Calculated properties

PSi [R-3m, No. 166], ε_biax = -1% in the (0001) plane; sX-LDA; calculated smallest direct gap: 2.400 eV; vs experiment: unstrained PSi (Cmc21): band gap = 1.71 eV
Cl3I [P-1, No. 2]; PBEsol+D3; calculated smallest direct gap: 0.989 eV
InN, +1.8% shear deformation between [1-100] and [11-20]; DFT (r2SCAN) (remark: doubtful: the gap is so narrow that the bands may be crossed or inverted); calculated smallest direct gap: 0.037 eV; vs experiment: unstrained InN (P63mc): band gap = 0.7 eV (approximate)
chalcopyrite P2SiZn; DFT-PBEsol; calculated smallest direct gap: 1.167 eV; vs experiment: smallest direct gap = 2.96 eV (chalcopyrite, 298 K, at Gamma)
ScKTe2 [P-3m1], on the lattice of ScAgTe2; evGW@r2SCAN; calculated smallest direct gap: 2.718 eV
Ga2Al3Bi5 [I-4m2], on the lattice of Ga2Al3Sb5; HISS; calculated smallest direct gap: 0.660 eV
Bi2HfMgO6 [R3, No. 146], +4.5% shear deformation between [11-20] and [0001]; hybrid DFT (HSE06); calculated smallest direct gap: 4.456 eV; energy relative to the unstrained cell: 2.602 meV/atom; shear stress: 1.210 GPa
AlO6Sb2Sc [R3m, No. 160], +0.75% shear deformation between [1-100] and [0001]; revPBE0; calculated smallest direct gap: 5.234 eV
Br6CaLaNa [P3, No. 143]; GW (G0W0@r2SCAN); calculated smallest direct gap: 6.623 eV
O8TaTi2Y [I-4m2, No. 119]; DFT (LDA); calculated smallest direct gap: 2.759 eV
CuGa2LiS2Se2 [C2, No. 5], ε_biax = -2.4% in the (010) plane; DD-RSH-CAM; calculated smallest direct gap: 3.102 eV
MgSe2 [R-3m], +2.4% biaxial strain in the (0001) plane; DFT (r2SCAN); calculated smallest direct gap: 0.605 eV
AlGaN3Sc [P6_3mc, No. 186]; LAK; calculated smallest direct gap: 3.818 eV
CuAu-ordered CuInS2; HISS; calculated smallest direct gap: 1.820 eV; hole mass (harmonic mean over directions): 0.417 m_e; vs experiment: CuInS2 (I-42d): band gap = 1.5 eV (optical absorption and thermoreflectance); CuInS2 (roquesite, I-42d): hole mass = 1.3 m_e (Hall effect)
NbPtGa [F-43m], -1% uniaxial strain along [001]; DFT-PBEsol; calculated smallest direct gap: 0.434 eV
CaNbO6Ta [Cm, No. 8]; GW (G0W0@HSE06); calculated smallest direct gap: 6.398 eV
BBaTe3 [P1, No. 1]; DFT (r2SCAN); calculated smallest direct gap: 1.235 eV
MgSe2Te2Zn3 [P3m1, No. 156], ε_biax = -3.6% in the (0001) plane; hybrid DFT (HSE06); calculated smallest direct gap: 1.514 eV; energy relative to the unstrained cell: 22.55 meV/atom; mean in-plane stress, positive in tension: -3.902 GPa
Br4GaHg [P-1, No. 2], under 1.5 GPa; HSE06+D3(BJ); calculated smallest direct gap: 3.482 eV
Rb2CuAuC4 [Pmmm]; GW (G0W0@HSE06); calculated smallest direct gap: 3.782 eV
In2BP3 [I-4m2]; DFT-PBEsol; calculated smallest direct gap: 0.274 eV
NaLiGeF6 [P312]; B3LYP+SOC; calculated smallest direct gap: 9.136 eV
LaNaO6Ti2 [R3, No. 146]; DFT-PBEsol; calculated smallest direct gap: 2.396 eV
S4SnTe [P2/m, No. 10]; LDA (VWN); calculated smallest direct gap: 1.133 eV
Cl2CuK [I-42d, No. 122], ε_biax = -0.75% in the (001) plane; hybrid DFT (HSE06); calculated smallest direct gap: 3.085 eV
Al2InN4Sc [C2/m, No. 12], ε_biax = -1% in the (001) plane; TPSSh; calculated smallest direct gap: 2.936 eV
HfZrGe2O8 [I-4m2], -1.5% biaxial strain in the (100) plane; hybrid DFT (HSE06); calculated smallest direct gap: 6.525 eV
In2Ga2PSb3 [Cm], at 1.5 GPa; hybrid DFT (HSE06); calculated smallest direct gap: 0.785 eV
MgBeGe2Sb4 [I-4]; revTPSS; calculated smallest direct gap: 0.327 eV
Ca2CdO3 [P-3m1, No. 164]; r2SCAN+D4; calculated smallest direct gap: 3.330 eV
BaSO3 [P21/m]; hybrid DFT (HSE06); calculated smallest direct gap: 5.921 eV
Hf2O6PbSr [Imm2, No. 44], uniaxially strained by -1% along [001]; hybrid DFT (HSE06); calculated smallest direct gap: 4.822 eV